crystal, space group, system, method, remark, result, lab value
SrHfSb, "I4/mmm, tetragonal", -, SevenNet-l3i5 (machine-learned potential), -, bulk modulus 45 GPa, -
AgCuInTe3, "Cm, monoclinic", -, GGA-PBEsol, -, density of states within about 0.2 eV of the Fermi level 0.458 states/eV per atom, -
RuCu3Al6, P3m1, -, SevenNet-0 (machine-learned potential), -, formation energy -0.35 eV per atom, -
Sc4SbTe4, "C2/m, monoclinic", +2% axial strain in the [001] direction, r²SCAN, -, longest distance from Te to its first shell of neighbours 2.983 Å; mean transverse strain -0.472 %, -
SnGeSeTe, "R3m, rhombohedral", (10-10) in-plane biaxial strain of -1%, GGA-PBEsol, doubtful: the gap is so narrow that the bands may be crossed or inverted, theoretical band gap 0.06 eV, -
Eu2Pd2Al, "Fdd2, orthorhombic", -, WC, -, theoretical band gap 0.00 eV, -
Ca2ScAsO6, "Fm-3m, cubic", -, GW (G0W0@r²SCAN), -, theoretical smallest direct gap 6.615 eV, -
LaAlSi2, "P-3m1, trigonal", -, HSE, -, formation energy -0.57 eV per atom, -
Cd3Hg3Se2Te4, Cm, -, MACE-MPA-0 (machine-learned potential), -, bulk modulus 34 GPa, -
Al6Te2S, C2/m, -, GGA-PBEsol, -, volume 20.7 Å³ per atom, -
C10H8Br2Fe, "P2_1, monoclinic", P = 4 GPa, r²SCAN+D3(BJ), without LO-TO splitting, highest zone-center phonon 3290 cm⁻¹, "C10H8Br2Fe (P21) at ambient pressure: highest zone-centre phonon = 3110 cm⁻¹ (powder, 295 K, FTIR in KBr pellet)"
HfZr2PdNi3As4, Pm, -, PBEsol+DMFT, -, largest lasting moment of a d shell in the paramagnet 0.037 μB; largest instantaneous moment of a d shell 0.994 μB; mass enhancement of the quasiparticles 1.125, -